[r2SCAN meta-GGA] LaTi2Mn3 [P4/mmm] (remark: doubtful): net magnetization = 1.2 μB/atom
[r2SCAN meta-GGA] CaSbNO2 [Ima2]: lowest optical phonon frequency at Γ (imaginary shown as negative) = -164.4 cm-1
[TM] AlGaCdSTe2Se [P1, no. 1]: direction-averaged hole mass m_h (harmonic mean) = 0.341 m0, energy of mixing ΔE_mix (reference states: CdGaAlSSe3 and CdGaAlSTe3, both in space group P1) = 4.875 meV per atom
[GGA-PBEsol] Ag2ScYSr2Se6 [Cm, no. 8]: direction-averaged hole mass m_h (harmonic mean) = 0.310 m0, G_H = 26.90 GPa, Young's modulus E in the Hill approximation = 69.81 GPa, Hill-averaged Poisson ratio = 0.297, longitudinal wave speed c_L in a polycrystal = 4.056 km s⁻¹
[r2SCAN meta-GGA] Al3Ag4 [Immm, no. 71]: density of states within about 0.4 eV of the Fermi energy = 0.240 states/eV per atom
[GGA-PBEsol] ordered RbCaAs0.5Sb0.5 [P4mm, no. 99]: volume per atom = 37 Å3/atom
[GGA-PBEsol] Al3AgAs2Se2 [P-4m2, no. 115]: lowest optical phonon frequency at Γ (imaginary shown as negative) = 35.71 cm-1
[rVV10] 2H-stannic sulfide, sheared by +1.5% between the [0001] and [11-20] axes: theoretical smallest valence-to-conduction band gap at the same k-point = 1.154 eV; vs observed: unstrained SnS2 (CdI2 type (C6), P-3m1): smallest direct gap 2.88 eV (direct transition, optical absorption)
[GGA-PBEsol] HgZrSe2 [R3m, no. 160]: elastic stiffness coefficient c44 = 0.58 GPa, Hill-averaged Poisson ratio = 0.319
[PET-OMat-S (machine-learned potential)] Ag2LaSi2 [I4/mmm, no. 139]: formation energy = -0.5 eV per atom
[r2SCAN meta-GGA] Cr3N2 [R-3m, no. 166]: formation energy = -0.4 eV per atom
[HSE06 hybrid DFT] CuSn2O2Cl2 [C2/m, no. 12]: theoretical energy band gap = 1.4 eV
[GGA-PBEsol] Zn2RhTi3 [P4mm, no. 99]: formation energy = -0.4 eV per atom
[PBEsol on HSE06 bands+SOC] wurtzite CdTe [P63mc], +0.75% biaxial strain in the (11-20) plane: spherically averaged electron mobility μ_n (300 K) = 1174 cm²/(V s), electron mobility at 300 K averaged over directions in the strained plane = 1188 cm²/(V s), μ_n (300 K, normal to strain plane) = 1146 cm²/(V s), μ_h (300 K, directional average) = 92.65 cm²/(V s), hole mobility at 300 K averaged over directions in the strained plane = 72.50 cm²/(V s), hole mobility perpendicular to the strained plane at 300 K = 133.0 cm²/(V s); vs observed: unstrained CdTe (F-43m): hole mobility 100 cm²/(V s) (maximum value); unstrained CdTe (phase not stated): electron mobility 1050 cm²/(V s) (300 K, pure material)
[DFT-LDA] RhAsTe [Pmn21]: density of states within about 0.2 eV of the Fermi energy = 0.129 states/eV per atom
[GGA-PBEsol] SnSi5 [C2/m] (remark: without LO-TO splitting): highest phonon wavenumber at q = 0 (without LO–TO splitting) = 492 cm-1
[GGA-PBEsol] magnesium monoxide (MgO) [P42/mnm, no. 136], uniaxial [110] strain of -1%: volume per atom = 12 Å3/atom; vs observed: unstrained MgO (Fm-3m): volume 9.35 Å³/atom (300 K, diffraction)
[r²SCAN+SOC] GeO2 [Ima2], -2% uniaxial strain along [100]: elastic strain energy = 1.044 meV per atom, uniaxial stress σ (positive in tension) = -0.806 GPa
[GGA-PBEsol] SnY4N2S [P-6m2, no. 187]: theoretical energy band gap = 0.0 eV
[GGA-PBEsol] Si7C [Amm2, no. 38], sheared by +3.38% between the [100] and [001] axes: density of states within about 0.2 eV of the Fermi energy = 0.118 states/eV per atom, elastic strain energy = 4.547 meV per atom, shearing stress = 2.483 GPa
[HSE06 hybrid DFT] Mg2ZnS2Se [Cmc21]: bulk modulus K = 60 GPa
[r2SCAN meta-GGA] Al6AsN5 [P31m, no. 157]: theoretical energy band gap = 3.5 eV
[TASK] Cd2AuAgCs2Se4 [C2/m, no. 12]: direction-averaged hole mass m_h (harmonic mean) = 0.876 m0
[GGA-PBEsol] CoNbSi [F-43m, no. 216], uniaxial [111] strain of +3% (remark: doubtful): ⟨ε_∞⟩ = 22.84, orientation-averaged phonon thermal conductivity at 300 K = 33.80 W m-1 K-1, phonon thermal conductivity κ_ph in the plane normal to c at 300 K = 34.42 W m-1 K-1, c-axis component of the lattice thermal conductivity tensor at 300 K = 32.55 W m-1 K-1, isotropic average of the lattice thermal conductivity tensor at 300 K in the absence of isotopic disorder = 33.96 W m-1 K-1, static refractive index n(0) averaged over directions = 4.779